{"formula": "Hf2TiZr6Ag3", "sg": "Cmmm", "case": "+3% biaxial strain in the (001) plane, other dimensions held", "xc": "DFT-PBEsol", "calculated energy gap [eV]": 0.00}
{"formula": "Mg2SSe", "sg": "R-3m", "xc": "GW (G0W0@PBE)", "calculated energy gap [eV]": 3.28}
{"formula": "alpha-NaFeO2", "sg": "R-3m", "xc": "r²SCAN+SOC", "remark": "not the ground state", "calculated energy gap [eV]": 0.81}
{"formula": "Ca2SnPtO6", "sg": "C2/m", "xc": "DFT-HSE06", "calculated energy gap [eV]": 3.24}
{"formula": "AgLi2LaP2", "sg": "P-3m1", "xc": "TASK", "calculated energy gap [eV]": 1.08}
{"formula": "HfRu2B2", "sg": "I4/mmm", "case": "at 12 GPa", "xc": "DFT-HSE06", "calculated energy gap [eV]": 0.00}
{"formula": "MgCu2SiSeTe3", "sg": "Cm", "case": "ε_biax = +1.5% in the (001) plane", "xc": "DFT-HSE06", "calculated energy gap [eV]": 1.60}
{"formula": "LuAlO3", "sg": "Imma", "xc": "DFT-PBEsol", "calculated energy gap [eV]": 4.50}
{"formula": "NbSiC2", "sg": "R3m", "xc": "DFT-HSE06", "calculated energy gap [eV]": 0.00}
{"formula": "In5N2PAs2", "sg": "R3m", "case": "ε_biax = +2.4% in the (0001) plane", "xc": "EV93", "calculated energy gap [eV]": 0.00}
{"formula": "Rh4Pt", "sg": "I4/m", "xc": "v2-sregTM", "calculated energy gap [eV]": 0.00}
{"formula": "Nb4GaSi", "sg": "I422", "xc": "optB86b-vdW", "calculated energy gap [eV]": 0.00}
{"formula": "Sn2Nb2O7", "sg": "C2/m", "xc": "DD-r²SCANH+SOC", "calculated energy gap [eV]": 2.94, "experimental value": "Sn2Nb2O7 (pyrochlore, Fd-3m): band gap = 2.4 eV"}
{"formula": "PdPt2Cu", "sg": "P4/mmm", "xc": "HISS", "calculated energy gap [eV]": 0.00}
{"formula": "Mg2LaTaO6", "sg": "P21/c", "xc": "DD-PBE0+SOC", "calculated energy gap [eV]": 6.28}
{"formula": "HfAlC2", "sg": "P4/mmm", "case": "+2.4% uniaxial deformation along [001], cell otherwise fixed", "xc": "DFT-HSE06", "calculated energy gap [eV]": 0.00}
{"formula": "CaYGe2", "sg": "Amm2", "case": "at the lattice parameters of CaYSi2", "xc": "TPSS", "calculated energy gap [eV]": 0.00}
{"formula": "Rb2NaRhI2Br4", "sg": "C2/m", "xc": "optB88-vdW", "calculated energy gap [eV]": 1.21}
{"formula": "BaAlAu2Zn", "sg": "I-4m2", "case": "at the lattice parameters of BaMgAu2Zn", "xc": "DFT-HSE06", "calculated energy gap [eV]": 0.00}
{"formula": "ZnPbSn2P3Sb", "sg": "P1", "xc": "mBJ", "calculated energy gap [eV]": 0.42}
{"formula": "Cs4ClBr3", "sg": "Pm-3m", "case": "on the lattice of Fr4ClBr3", "xc": "DFT-PBEsol", "calculated energy gap [eV]": 4.30}
{"formula": "Rb2MgThSe4", "sg": "P2/m", "xc": "DD-PBE0", "calculated energy gap [eV]": 3.14}
{"formula": "MgZnGa4O8", "sg": "R3m", "xc": "PBEsol+U", "calculated energy gap [eV]": 2.42, "experimental value": "MgZnGa4O8 (alloy, Fd-3m): band gap = 4.75 eV (optical absorption)"}
{"formula": "AlB2P2As", "sg": "I-4m2", "case": "+3% equibiaxial strain in (100), other strain components zero", "xc": "r²SCAN+D4", "calculated energy gap [eV]": 0.78}